| Crystal | Space group | System | measured | Theory | Remark | Calculated band gap [eV] |
|---|---|---|---|---|---|---|
| NdBiTe | P4/nmm, no. 129 | - | - | HSE06 | 4f levels left out | 0.00 |
| α-GeSe | Pnma | - | band gap 1.1 eV (orthorhombic, indirect) | evGW0 | - | 1.57 |
| GaAlN2 | Pna2_1, no. 33 | - | - | HSE06 | - | 4.25 |
| LaZrSbO6 | P312, no. 149 | - | - | r2SCANh | - | 4.93 |
| AgMgInTe3 | Cm | - | - | DD-r2SCANH with spin-orbit coupling | - | 1.38 |
| MgHfN2 | R-3m, no. 166 | - | - | evGW0 | - | 2.45 |
| La3Mg7In4 | C2/m, no. 12 | - | - | r2SCAN+rVV10 | - | 0.00 |
| Sc2Ti2O7 | Fd-3m | - | - | DD-RSH-CAM | - | 4.81 |
| ZrTi5C6 | C2/m, no. 12 | - | - | r2SCAN | - | 0.00 |
| Mg2TeSe | R3m, no. 160 | - | - | HSE06+D3 | - | 2.75 |
| RbAgHfTe3 | P2_1/m, no. 11 | - | - | G0W0 with spin-orbit coupling | - | 0.91 |
| CuScAs2O7 | C2, no. 5 | - | - | HSE06 | - | 2.13 |
| CuAl5S8 thiospinel | - | - | - | HSE06 | - | 2.49 |
| BaTa2O6 (barium metatantalate) | Pbam, no. 55 | - | BaTa2O6 (orthorhombic): band gap 4.1 eV | HSE06 | - | 4.47 |
| SmAg2Ge2 | I4/mmm, no. 139 | - | - | r2SCAN | 4f levels left out | 0.00 |
| Ti2Sn3O10 | Cmm2, no. 35 | - | - | DD-r2SCANH with spin-orbit coupling | - | 4.23 |
| layered lithium niobite | - | - | - | HSE06 | - | 2.44 |
| Ba2InSbO6 | Fm-3m | start: r²SCAN | - | GW (G₀W₀@r2SCAN) | - | 3.09 |
| MgAuF5 | P-1, no. 2 | - | - | HSE06 | - | 4.45 |
| Tl2CeCu2Se4 | C2/m | - | - | HSE06 | - | 1.25 |
| ThBe13 | Fm-3c, no. 226 | - | band gap 0 eV (a metal, no gap) | r2SCAN | - | 0.00 |
| Hf6NiSb2 | P-62m | - | - | r2SCAN | - | 0.00 |
| AgCrSnSe2S2 | Imm2, no. 44 | - | - | HSE06 | - | 0.83 |
| Sr3Zn2P4 | C2/m | - | - | HSE06 | - | 0.22 |